Simulation summary

Crystal, Space group, System, observed, Theory, Remark, Result
kesterite Cu₂ZnGeSe₄, -, -, "a = 5.603, c = 11.045 Å (kesterite)", LDA, -, lattice constant a 5.507 Å; lattice constant c 10.92 Å
HfZrMo4, F-43m, "neutral Mo-on-Hf antisite, 24-atom cell, from the pure elements", -, PBE, -, defect formation energy 1.67 eV
GaAl4P3Sb2, R3m, -, -, HSE06, -, calculated smallest direct gap 0.543 eV
Ba₃SrF₄I₄, I4mm, -, -, PBEsol, doubtful: it includes the strain energy of another functional's geometry, energy of formation -2.99 eV/atom
fcc Co, -, "(111) surface plane, t_film = 4.1 Å", -, LDA, -, net moment 1.66 μB/atom
antifluorite Mg₂Sn, Fm3̄m, "(111) surface plane, t_film = 7.9 Å", -, PBE, -, surface energy 0.44 J/m2
AuInSe2, R3m, "sheet, 1 layer", -, PBE+D3(BJ), -, energy of formation -0.12 eV/atom
GaBP₂, R3m, "Ga-site Pb (Pb_{Ga}), 1 of 7 replaced", -, LDA, -, lattice constant a 3.498 Å; lattice constant c 17.78 Å; mean distance from the doped site to its 4 nearest neighbours 2.484 Å; change in volume per atom 2.386 %